compound	symmetry	system	lab value	functional	remark	result
RuZrN2	P-3m1, trigonal	-	-	PBE	-	density 8.184 g/cm³; mean distance to the nearest neighbour 2.214 Å; lattice constant a 3.056 Å; lattice constant c 5.525 Å; mean distance from the Ru site to its 6 nearest neighbours 2.186 Å
TaScO4	P21/c, monoclinic	(001) biaxial strain, ε_∥ = -3.6%, ε_⊥ = 0	-	optB88-vdW	-	mean electron effective mass 1.62 m_e
Cu3NaO2	R-3m, rhombohedral	pressurized to 2.5 GPa	-	vdW-DF	-	volume 15.2 Å³/atom
Cu2CdSiO4	P4mm	-	-	rVV10	-	volume 11.4 Å³/atom
MnTaC	I-4m2, tetragonal	-	-	PBEsol	not the ground state	density 11.50 g/cm³; mean distance to the nearest neighbour 2.007 Å; lattice constant a 4.244 Å; lattice constant c 7.951 Å; mean distance from the Ta site to its 3 nearest neighbours 2.093 Å
Bi	Fm-3m	-	Bi (R-3m): volume = 35.39 Å³/atom (diffraction)	r2SCAN+rVV10	-	volume 30.9 Å³/atom
CdZnW2O8	P2	+2.4% uniaxial strain along [100]	-	PBEsol	-	calculated band gap 2.91 eV
CrLaAsS	P4/nmm, tetragonal	-	-	PBE	-	calculated band gap 0.00 eV
NiAs2	Fm-3m, cubic	-	NiAs2 (Pnnm): volume = 16.29 Å³/atom (diffraction)	r2SCAN	-	volume 16.4 Å³/atom
Hf2Ag	I4/mmm	-	-	PET-OMat-S (machine-learned potential)	-	volume 20.7 Å³/atom
NiPt3Si4	Pmc21, orthorhombic	-0.75% isotropic strain within the (001) plane	-	SevenNet-l3i5 (machine-learned potential)	-	volume 14.5 Å³/atom
Ag2NiPd	Pmmm, orthorhombic	-	-	PBE	-	net magnetic moment 0.12 μB/atom
InAlO3	R32	on the lattice of InGaO3	-	PBE	-	calculated band gap 2.13 eV
PtTe	R-3m, rhombohedral	+2% isotropic strain within the (0001) plane	-	r2SCAN+rVV10	-	density of states within about 0.2 eV of the Fermi level 0.471 states/eV per atom; mean Fermi velocity 8.252 10⁵ m/s
VBiCa2O6	I4/m, tetragonal	-	-	PBE	-	calculated band gap 0.69 eV
HfZr3O8	P-4m2	+0.75% biaxial strain in the (001) plane	-	HSE06@PBE	-	calculated smallest direct gap 6.079 eV
SnMgO2	P4mm, tetragonal	-	-	LDA	doubtful: it includes the strain energy of another functional's geometry	formation energy -1.99 eV/atom
α-quartz SiO2	P3221	-	SiO2 (P42/mnm): optical gap = 8.75 eV (single crystal, 290 K, optical absorption threshold)	GW (G0W0@PBE)	-	calculated smallest direct gap 9.346 eV
Mo3WO12	Pm, monoclinic	-	-	rVV10	-	bulk modulus 61 GPa
ZrSi2N4	R3m, rhombohedral	+2.4% isotropic strain within the (0001) plane	-	BLYP	-	calculated smallest direct gap 2.454 eV
Al2Ga2N3As	Pm, monoclinic	-1% [100] uniaxial strain	-	PET-OMAD-S (machine-learned potential)	-	energy relative to the unstrained cell 0.815 meV/atom; uniaxial stress, positive in tension -2.042 GPa
BeO	Fm-3m, cubic	-	BeO (P63mc): band gap = 10.4 eV	GW (G0W0@PBE)	-	calculated band gap 10.70 eV
Ni	Fm-3m	-	a = 3.52 Å	PBEsol	-	lattice constant a 3.467 Å
HgCdTe2	R3m, rhombohedral	-	-	PBE	-	lattice constant a 4.698 Å; lattice constant c 22.96 Å; density 6.450 g/cm³; mean distance to the nearest neighbour 2.872 Å